First-principles data

* ZrVN2 (space group Pmm2): PET-OMat-S (machine-learned potential) (remark: without LO-TO splitting) highest zone-center phonon frequency 572 cm⁻¹
* AgLiO6Ta2 (space group Cmmm, #65): PBE (remark: without LO-TO splitting) highest zone-center phonon frequency 859 cm⁻¹
* halite (table salt): CHGNet 0.3.0 (machine-learned potential) (remark: without LO-TO splitting) highest zone-center phonon frequency 108 cm⁻¹ [expt.: NaCl (Fm-3m): highest zone-centre phonon = 164 cm⁻¹ (film, far-infrared transmission)]
* ZrCoP (space group F-43m): WC (remark: without LO-TO splitting) highest zone-center phonon frequency 302 cm⁻¹
* Cs6OI4 (space group R-3c): MACE-MPA-0 (machine-learned potential) (remark: without LO-TO splitting) highest zone-center phonon frequency 191 cm⁻¹
* GeSiS4 (space group I-4), +3% uniaxial strain along [001]: PBE (remark: without LO-TO splitting) highest zone-center phonon frequency 504 cm⁻¹
* ordered Ta0.25Nb0.75P (space group R-3m, #166): MACE-MPA-0 (machine-learned potential) (remark: without LO-TO splitting) highest zone-center phonon frequency 371 cm⁻¹
* S2SeZn3 (space group P3m1, #156), biaxial ε∥ = +3.6%, (0001) plane: PBEsol (remark: without LO-TO splitting) highest zone-center phonon frequency 324 cm⁻¹
* TiSiC2 (space group P3m1): PET-OMAD-S+D3(BJ) (machine-learned potential) (remark: without LO-TO splitting) highest zone-center phonon frequency 835 cm⁻¹
* ordered InAs0.5Sb0.5 (space group P3m1, #156), 4.5 GPa: r²SCAN (remark: without LO-TO splitting) highest zone-center phonon frequency 226 cm⁻¹
* Pb3ZrTi2O9 (space group Cmm2), at 7.5 GPa: PET-OMAD-S (machine-learned potential) (remark: without LO-TO splitting) highest zone-center phonon frequency 788 cm⁻¹
* ScSb3Se2Te4 (space group R3m): MACE-MPA-0+D3(BJ) (machine-learned potential) (remark: without LO-TO splitting) highest zone-center phonon frequency 228 cm⁻¹
* B2S2Te (space group I41md), at 1.5 GPa: PBE (remark: without LO-TO splitting) highest zone-center phonon frequency 767 cm⁻¹
* ordered Sn0.375Ge0.625 (space group P3m1, #156), 0.5 GPa: GFN1-xTB (tight binding) (remark: without LO-TO splitting) highest zone-center phonon frequency 239 cm⁻¹
* WAs2 (tungsten diarsenide) (space group I4/mmm, #139): PBE (remark: without LO-TO splitting) highest zone-center phonon frequency 182 cm⁻¹
* 2H-SiC (space group P63mc), +2% biaxial strain in the (11-20) plane: GFN1-xTB (tight binding) (remark: without LO-TO splitting) highest zone-center phonon frequency 668 cm⁻¹ [expt.: unstrained SiC (3-layer polytype, F-43m): highest zone-centre phonon = 795 cm⁻¹ (Raman)]
* InLiO (space group P4/mmm), +1.5% biaxial strain in the (001) plane, other dimensions held: PBEsol (remark: without LO-TO splitting) highest zone-center phonon frequency 363 cm⁻¹
* CdMnTe2 (space group P3m1, #156): PET-OMat-S (machine-learned potential) (remark: not the ground state; without LO-TO splitting) highest zone-center phonon frequency 176 cm⁻¹
* Fe8TaW3 (space group P3m1, #156): SevenNet-0 (machine-learned potential) (remark: without LO-TO splitting) highest zone-center phonon frequency 390 cm⁻¹
* In7AlN8 (space group Cm): GFN1-xTB (tight binding) (remark: without LO-TO splitting) highest zone-center phonon frequency 458 cm⁻¹
* ordered Cd0.5Zn0.5O (space group P3m1, #156), biaxial ε∥ = -1.5%, (0001) plane: PBEsol (remark: without LO-TO splitting) highest zone-center phonon frequency 550 cm⁻¹
* FeMnNiPt (space group Pmmm, #47): SevenNet-l3i5 (machine-learned potential) (remark: without LO-TO splitting) highest zone-center phonon frequency 230 cm⁻¹
* ordered Cd0.5Zn0.5Te (space group R3m, #160), 1 GPa: bond-order (force field) (remark: without LO-TO splitting) highest zone-center phonon frequency 231 cm⁻¹
* ordered MoS0.5Se1.5, freestanding sheet, biaxial strain ε∥ = +1.5%: PBEsol (remark: without LO-TO splitting) highest zone-center phonon frequency 408 cm⁻¹